Computed values

Q: What does DFT (r2SCAN) give for the Sr-Sc-Al compound SrSc5Al3 [P63/mcm]?
A: The nearest neighbours (Sc–Al) is 2.77 Å, the nearest neighbours (Sc–Sc) is 3.18 Å and the nearest neighbours (Sr–Sr) is 3.18 Å.

Task: estimate the DFT (r2SCAN) result for Hf2AlSn [P21/m].
Answer: elastic constant (C44) 111 GPa, elastic constant (C55) 31.3 GPa, elastic constant (C66) 46.5 GPa, elastic constant (C15) -11.4 GPa, elastic constant (C25) 7.9 GPa and elastic constant (C35) -22.2 GPa

Q: What does DFT (r2SCAN) give for the Fe-Rh-Pt compound FeRh2Pt [I-4m2]?
A: The mean Bader basin volume (Fe) is 9.8 Å³, the mean Bader basin volume (Rh) is 14.4 Å³ and the mean Bader basin volume (Pt) is 16.8 Å³.

Task: estimate the r2SCAN+U result for sodium manganese rhodium oxide (Na3MnRh3O8) [R-3m].
Answer: hole mass (in the ab plane) 3.6 m_e and hole mass (along c) 6.8 m_e

Task: estimate the DFT (r2SCAN) result for the Ba-Ir-In compound BaIrIn4 [Pmma].
Answer: mean Bader charge (Ba) 1.19 e, mean Bader charge (Ir) -1.40 e and mean Bader charge (In) 0.05 e

Q: What does r2SCAN+rVV10 give for La3SiTe2 [Fddd]?
A: The states at Fermi level with spin-orbit coupling is 0.38 per eV per atom.

Task: estimate the r2SCAN+U result for BaFe2AmO5 [P4/mmm].
Answer: plasma frequency 1.43 eV, rms Fermi velocity 3.87 ×10⁵ m/s, resistivity times mean free path 103 ×10⁻¹⁶ Ω m², lowest plasma frequency 0.28 eV, highest plasma frequency 2.44 eV and resistivity times mean free path along best axis 35.2 ×10⁻¹⁶ Ω m²

Task: estimate the DFT (r2SCAN) result for Li3Ag3CuF8 [C2/m].
Answer: nearest neighbours (Cu–F) 1.88 Å, nearest neighbours (Li–F) 2.01 Å and nearest neighbours (Ag–F) 2.26 Å

Task: estimate the DFT (r2SCAN) result for nickel aluminum sulfide (NiAl2S4) [Imma].
Answer: elastic constant (C11) 168 GPa, elastic constant (C12) 37.3 GPa, elastic constant (C13) 63.0 GPa, elastic constant (C22) 185 GPa, elastic constant (C23) 80.1 GPa and elastic constant (C33) 119 GPa

Q: What does DFT (r2SCAN) give for the Ti-Ni-Cu compound Ti3Ni2Cu3 [P-62m]?
A: The nearest neighbours (Ti–Ni) is 2.45 Å and the nearest neighbours (Ni–Cu) is 2.55 Å.

Task: estimate the r2SCAN+rVV10 result for C16H24Cl4N2Pd [C2].
Answer: volume 10.6 Å³ per atom
Experiment gives it a volume of 11.40 Å³/atom (296 K, diffraction).

Task: estimate the DFT (r2SCAN) result for barium indium molybdenum oxide (Ba3In2MoO9) [P-3m1].
Answer: bulk over shear modulus 1.87, longitudinal sound speed 5.97 km/s, transverse sound speed 3.34 km/s, mean sound speed 3.71 km/s, Debye temperature 454 K and minimum lattice thermal conductivity 1.2 W/(m K)